At the DFT-PBEsol level, Li3Ag3I5Br (P3m1) shows a mean electron mass of 0.43 electron masses. At the PET-OMat-S (machine-learned potential) level, In2Ga2SbAs2P (Pmm2) shows a shear modulus (Hill average) of 28.94 GPa and a Young's modulus (Hill average) of 73.11 GPa. According to DFT-r2SCAN, rhombohedral KO3Cl (R3m, #160) (on the lattice of KO3Br) has a mean electron mass of 1.30 electron masses. At the DFT-PBEsol level, tetragonal TaCuAl2 (I4/mmm, #139) (on the lattice of TaTiAl2) shows a lowest optical phonon at the zone centre (negative if imaginary) of 56.44 cm⁻¹. According to DFT-r2SCAN, RbFeCl3 (P63/mmc) (-1% biaxial strain in the (0001) plane) has a largest spin moment on one atom of 3.541 μB, an energy relative to the unstrained cell of 0.686 meV/atom and a mean in-plane stress, positive in tension of -0.470 GPa. Experiment gives unstrained RbFeCl3 (P63/mmc) an ordered moment of 2 μB (for Fe, 1.6 K, neutron powder diffraction). At the DFT-r2SCAN level, orthorhombic TaVO5 (Cmmm, #65) shows a volume of 17.1 Å³ per atom. In experiments on TaVO5 (Pnma), the volume is 16.19 Å³/atom (diffraction). At the DFT-PBEsol level, orthorhombic NbCoSi2 (Pmmm, #47) (on the lattice of HfCoSi2) shows a density of states within about 0.2 eV of the Fermi level of 0.752 states/eV per atom, a mean Fermi velocity of 2.827 10⁵ m/s and a largest spin moment on one atom of 0.000 μB. At the vdW-DF-C09 level, orthorhombic Hg4GaVO8 (F222, #22) (+3.6% shear strain between [001] and [010]) (remark: doubtful: the differences between the cells may be largely numerical noise or rounding) shows a hole mass (harmonic mean over directions) of 2.570 m_e. At the DFT-PBEsol level, tetragonal SrZnAsF (P4/nmm, #129) (on the lattice of SrZnPF) shows a mean distance to the nearest neighbour of 2.476 Å and a mean distance from the As site to its 4 nearest neighbours of 2.524 Å. According to PET-OMat-S (machine-learned potential), WAs2 (C2/m) has a volume of 17.4 Å³ per atom. According to Tersoff (force field), rhombohedral ordered Ge0.9Si0.1 (R3m, #160) (+3% biaxial strain in the (10-10) plane) has a volume of 23.4 Å³ per atom. At the DFT-PBEsol level, body-centered cubic Nb (at 12 GPa) shows a lattice constant a of 3.205 Å, a density of 9.370 g/cm³, a mean distance to the nearest neighbour of 2.776 Å, a shortest distance from Nb to its first shell of neighbours of 2.776 Å, a longest distance from Nb to its first shell of neighbours of 2.776 Å and a change in volume of -5.548 %. When Nb (Im-3m) at ambient pressure is measured, the density is 8.57 g/cm³ (at STP). When Nb (body-centred cubic, Im-3m) at ambient pressure is measured, a = 3.3 Å (300 K, X-ray diffraction). According to DFT (LDA), tetragonal ordered PbZr0.5Ti0.5O3 (P4/mmm, #123) has a volume of 12.9 Å³ per atom. At the r2SCAN+rVV10 level, monoclinic Hf3WGe3Si5 (P2, #3) (on the lattice of Ti3WGe3Si5) shows a density of states within about 0.4 eV of the Fermi level of 0.223 states/eV per atom. At the DFT-r2SCAN level, TiTaSi4 (P21/m) shows a density of states within about 0.4 eV of the Fermi level of 0.378 states/eV per atom. According to revTPSS, V3Sb2 (R-3m) has a density of states within about 0.2 eV of the Fermi level of 0.841 states/eV per atom. According to DFT-PBE, Nb2TaVO8 (Cmm2) (remark: not the ground state) has a net moment of 0.27 μB per atom. At the DFT-PBEsol level, SrCa3Si8 (C222) (-1.2% uniaxial strain along [010]) shows a density of states within about 0.4 eV of the Fermi level of 0.279 states/eV per atom, an energy relative to the unstrained cell of 1.376 meV/atom and a uniaxial stress, positive in tension of -1.736 GPa. According to PET-OMat-S+D3(BJ) (machine-learned potential), rhombohedral MoSTe (R3m, #160) (+2.4% biaxial strain in the (0001) plane) has a lowest optical phonon at the zone centre (negative if imaginary) of 172.4 cm⁻¹. At the SCAN level, orthorhombic ordered Zr0.75Ti0.25Se2 (Pmm2, #25) shows a mean electron mass of 0.16 electron masses. According to BLYP, tetragonal CaMnO2 (I41/amd, #141) has a largest spin moment on one atom of 4.397 μB. At the rSCAN level, Cu2In2SSe3 (C2) (remark: doubtful: it includes the strain energy of another functional's geometry) shows an energy of formation of -0.56 eV per atom. According to PET-OMat-S (machine-learned potential), 2H-Ag (+3% biaxial strain in the (0001) plane) (remark: without LO-TO splitting) has a top optical phonon of 157 cm⁻¹. According to GLLB-SC, monoclinic Al6P3As2Sb (C2, #5) has a mean electron mass of 0.30 electron masses.